Computed values

* germanium(II) sulfide, 2D sheet, uniaxial strain of +0.8% in the sheet plane, transverse to the shortest primitive vector: PBEsol lattice constant a 3.729 Å, mean distance to the nearest neighbour 2.377 Å, height between the outermost atoms 2.418 Å, shortest distance from Ge to its first shell of neighbours 2.377 Å, longest distance from Ge to its first shell of neighbours 2.503 Å, transverse strain in the plane -0.406 %
* double perovskite strontium nickel tungstate (I4/m): r2SCAN (remark: not the ground state) volume 12.2 Å³/atom [measured: volume = 12.22 Å³/atom (diffraction)]
* h-BN (P63/mmc), +1.5% uniaxial strain along [0001]: rev-vdW-DF2 electron effective mass 0.55 m_e
* ZnMgSSe (P3m1), under biaxial strain of +1.5% in the (0001) plane: PBE strain normal to the (0001) plane -1.020 %
* WPt3Si4 (Pm): PBEsol (remark: doubtful: it includes the strain energy of another functional's geometry) formation energy -0.56 eV/atom
* NbO (Pm-3m), +2% biaxial strain in the (001) plane: PBEsol volume 12.7 Å³/atom [measured: unstrained NbO (Pm-3m): volume = 12.44 Å³/atom (diffraction)]
* GaInPAs (P3m1), under uniaxial strain of -1% in the [0001] direction: PET-OMat-S (machine-learned potential) lowest optical phonon at the zone centre (negative if imaginary) 48.80 cm⁻¹
* Mn$_{2}$ZnSi$_{2}$ (Pmma): PBE magnetic moment 0.00 μB/atom
* ZnCdSeTe (R3m): PBEsol density of states within about 0.2 eV of the Fermi level 0.330 states/eV per atom, mean Fermi velocity 5.357 10⁵ m/s
* Zn$_{4}$CdO$_{5}$ (Cm), under biaxial strain of -1.6% in the (001) plane: vdW-DF calculated smallest direct gap 0.693 eV
* Al$_{2}$CuCo$_{2}$ (I4/mmm): PBE volume 12.3 Å³/atom
* Hf$_{2}$S$_{2}$SeTe, 2D sheet, +2.4% in-plane biaxial strain: PBEsol electron affinity 4.83 eV